First-principles data

Q: What does PBEsol give for Sc2AsTe (R-3m, No. 166)?
A: The computed VBM–CBM gap is 0.00 eV.

When unstrained ZnTe (zinc blende, F-43m) is measured, the highest zone-centre phonon is 177 cm⁻¹ (single crystal, 300 K, off-resonance Raman).
Task: estimate the r2SCAN result for ZnTe (+3% shear, axes [110] and [001]) (remark: without LO-TO splitting).
Answer: highest Γ-point phonon frequency 179 cm⁻¹

Q: What does PBEsol give for ordered Sn0.5Ge0.5P0.5As0.5 (R3m, No. 160)?
A: The softest optical mode frequency at q = 0 (negative if unstable) is 57.38 cm⁻¹.

Q: What does WC give for AlGa2P3 (I-4m2, No. 119)?
A: The average volume per atom is 20.6 Å^3/atom.